Simulation summary

Crystal	Space group	experiment	Functional	Remark	Result
Ag2HfIrO5	P21	-	r²SCAN	the magnetic order is undecided	largest atomic moment 0.50 μB; magnetisation 0.05 T; size of the spin polarisation at Fermi level 18 %; lead of parallel spins over the best other order 0.0 meV per magnetic atom
Ni2C	P-3m1	-	r²SCAN	the magnetic order is undecided	largest atomic moment 0.87 μB; magnetisation 0.58 T; size of the spin polarisation at Fermi level 73 %; lead of parallel spins over the best other order 4 meV per magnetic atom
Cr2MnGe	Cmcm	-	r²SCAN	-	largest atomic moment 3.68 μB; magnetisation 0.75 T; size of the spin polarisation at Fermi level 14 %
Cu2PtRuO5	P2/m	-	r²SCAN	-	largest atomic moment 0.74 μB; magnetisation 0.11 T; size of the spin polarisation at Fermi level 18 %
Ca(VO)2(PO4)2	Fdd2	ordered moment = 0.9 μB (powder, for V, 1.8 K, saturation magnetization per V)	r2SCAN+U	the magnetic order is undecided	largest atomic moment 0.75 μB; magnetisation 0.14 T; lead of parallel spins over the best other order 0.0 meV per magnetic atom
CrRu3Si3	Pnma	-	r²SCAN	-	largest atomic moment 2.63 μB; magnetisation 0.00 T; size of the spin polarisation at Fermi level 0.00 %; lead of parallel spins over the best other order -272 meV per magnetic atom
Ni2Mo3O8	P63mc	ordered moment = 1.1 μB (hexagonal, polar honeycomb M2Mo3O8 type, single crystal, for Ni, 2 K, single-crystal neutron diffraction)	r2SCAN+U+rVV10	the magnetic order is undecided	largest atomic moment 1.70 μB; magnetisation 0.33 T; lead of parallel spins over the best other order -1 meV per magnetic atom
Na2AgCr2O8	P-1	-	HSE	-	largest atomic moment 0.48 μB; magnetisation 0.00 T; lead of parallel spins over the best other order -17 meV per magnetic atom